Simulation summary

MACE-MPA-0 (machine-learned potential) predicts that monoclinic ordered Ge1.5Si1.5N4 in C2 (ε_biax = +1.5% in the (010) plane) has a cell volume per atom of 11 Å^3/atom. DFT (LDA) predicts that hcp Ir in P63/mmc (+1% biaxial strain in the (0001) plane) (remark: doubtful) has an average Fermi velocity of 5.264 10⁵ m/s and an energy difference ΔE with respect to the unstrained lattice of 5.776 meV/atom. PET-OMAD-S (machine-learned potential) gives monoclinic ordered NbAs0.5P0.5 in Cm (under uniaxial strain of +2% in the [100] direction) an energy difference ΔE with respect to the unstrained lattice of 3.055 meV/atom and a uniaxial stress (tension positive) of 3.026 GPa. DFT-PBEsol gives orthorhombic Co2FeMnNi4 in Pmm2 a DOS within ~0.2 eV of E_F of 1.082 states/eV per atom, a spin polarization P close to the Fermi level of -4.53 % and a largest atomic spin magnetic moment of 2.733 Bohr magnetons. DFT-PBE predicts that trigonal ordered Sc0.5In0.5N in P3m1 (ε_biax = +2.4% in the (0001) plane) has a strain perpendicular to the (0001) plane of -3.173 %. DFT (r2SCAN) gives rhombohedral BiKO2 in R-3m (under 5 GPa pressure) a relative volume variation of -5.600 %. DFT-PBEsol predicts that TiTaO4 in P-421m (-1.5% biaxial strain in the (001) plane) has a net magnetization of 0.2 μB per atom. DFT-PBEsol predicts that orthorhombic Fe2Ni3Pt3 in Pmmm has a cell volume per atom of 13 Å^3/atom. DFT (LDA) predicts that trigonal AlAsGa2P2 in P3m1 has a conduction-band effective mass of 0.09 m₀. HSEsol gives cubic HfO6SnSr2 in Fm-3m a theoretical minimum direct energy gap of 5.669 eV. DFT-PBE gives tetragonal FeMnNi4Pd2 in P-4m2 a net magnetization of 1.2 μB per atom. In the lab, InKS2 (C2/c) shows a volume of 27.91 Å³/atom (diffraction). rSCAN predicts that rhombohedral InKS2 in R-3m has a cell volume per atom of 24 Å^3/atom. hybrid DFT (HSE06) gives BaCl2 in Pnma a theoretical minimum direct energy gap of 6.274 eV. PET-OMat-S (machine-learned potential) predicts that Sr2FePtO6 in P4/mmm has a Hill-averaged shear modulus G_H of 61.72 GPa, a Hill Young's modulus E_H of 160.8 GPa, a C11 of 204.0 GPa, a C12 of 115.3 GPa, a C13 of 94.17 GPa and a C33 of 209.2 GPa. DFT-PBE predicts that hexagonal B2Co3Y in P6/mmm (ε_biax = +2% in the (0001) plane) has a strain perpendicular to the (0001) plane of -2.011 %. DFT (LDA) predicts that orthorhombic GaIn2P3 in Imm2 (under uniaxial strain of -0.75% in the [100] direction) has a conduction-band effective mass of 0.07 m₀. GFN1-xTB (tight binding) predicts that orthorhombic ordered Hf0.25Ti0.75O2 in Cmmm (under uniaxial strain of -0.75% in the [010] direction) has a theoretical minimum direct energy gap of 1.464 eV. DFT-PBE predicts that rhombohedral ordered Ga0.8In0.2As in R3m has a volumetric mass density of 5.117 g cm⁻³, a mean nearest-neighbor separation of 2.503 angstrom, a unit cell dimension a of 4.128 angstrom, a lattice constant c of 50.67 angstrom and a mean In-site bond distance (CN = 4) of 2.617 angstrom. PBE+D3(BJ) predicts that rhombohedral Cd2IP in R3m (ε = +3% along [1-100], all other strain components zero) (remark: doubtful: the gap is so narrow that the bands may be crossed or inverted) has a theoretical minimum direct energy gap of 0.059 eV. SevenNet-0 (machine-learned potential) predicts that orthorhombic Ca2O9SrTi3 in Amm2 (remark: without LO-TO splitting) has a top zone-centre optical mode of 795 cm⁻¹. PBE+D4 gives Li4CSe6O in P31m a cell volume per atom of 18 Å^3/atom. hybrid DFT (HSE06) gives cubic AgBiCs2F6 in Fm-3m a theoretical minimum direct energy gap of 5.105 eV. DFT-PBE gives half-Heusler CuMgSb (under biaxial strain of +1.5% in the (001) plane, other dimensions fixed) a DOS within ~0.2 eV of E_F of 0.160 states/eV per atom, an average Fermi velocity of 6.508 10⁵ m/s, an energy difference ΔE with respect to the unstrained lattice of 3.709 meV/atom and a mean in-plane stress σ_∥ (positive = tensile) of 2.091 GPa. DFT-PBE predicts that monoclinic ordered InTe0.125Se0.125S0.75 in Cm (ε_biax = -0.5% in the (010) plane) has a cell volume per atom of 28 Å^3/atom.